Computed values

When SrLaMo (space group I4/mmm) is calculated with DFT (r2SCAN), the atomic volume is 32 Å³ per atom. When Ni₆Pd₈In (space group Fmmm) (u: 7.0, double counting: fixed, kelvin: 600) is calculated with PBEsol+DMFT at 600 K with U = 7 eV and a fixed double counting, the relative DMFT spectral weight of the magnetic ions at the poorer gap edge (taken as 0 for no gap or a gap set by a wide band) is 0.00 %. When NdCoGe (space group P4/nmm) is calculated with DFT (r2SCAN), the atomic volume is 20 Å³ per atom. When NdCoGe (P4/nmm) is measured, the volume is 19.38 Å³/atom (diffraction). We ran DFT (r2SCAN) on YZrO₂N (space group Ibca) and found that its shear modulus is 77 GPa and its Young's modulus E is 201 GPa. When Al₂HfTe₅ (space group P-1) is calculated with r2SCAN+rVV10, the mass per unit volume is 5.31 g/cm3, the energy above the lowest-energy combination of other phases is 37 meV atom⁻¹, the cohesive energy Ec is 4.00 eV atom⁻¹ and the DOS at the Fermi level is 0.13 per eV per atom. When the (310) surface of VMo (space group Pm-3m) is calculated with DFT (r2SCAN), the electron work function is 3.9 eV. When full-Heusler MnCo₂As is calculated with DFT (r2SCAN), the atomic volume is 12 Å³ per atom. We ran DFT (r2SCAN) on Sr2NiGa5Si (space group Amm2) and found that its ΔEf is -0.5 eV atom⁻¹. We ran r2SCAN+U on LaMnAlO₄ (space group P3) (remark: the magnetic order is undecided) and found that its largest site-resolved magnetic moment is 4.18 μ_B, its spontaneous magnetization is 0.08 T and its energy by which FM order is favored over the best competing order is -78 meV per magnetic atom. We ran r2SCAN+rVV10 on tetragonal AgI (space group P4/nmm) (no spin) and found that its mass per unit volume is 6.27 g/cm3 and its cohesive energy Ec is 2.58 eV atom⁻¹. When AgI (cubic) is measured, the density is 5.67 g/cm³. When AgI (phase not stated) is measured, the cohesive energy is 108.3 kcal/mol, or 2.348 eV per atom. We ran diffusion Monte Carlo on cohesion (with LDA's fixed nodes) on anti-Ruddlesden–Popper Ca₄As₂O and found that its DMC cohesive energy is 4.20 eV atom⁻¹. We ran DFT (r2SCAN) on ScIrO₄ (space group P2₁/c) and found that its energy of the lowest non-altermagnetic order relative to the lowest altermagnetic order is -79.1 meV per magnetic atom.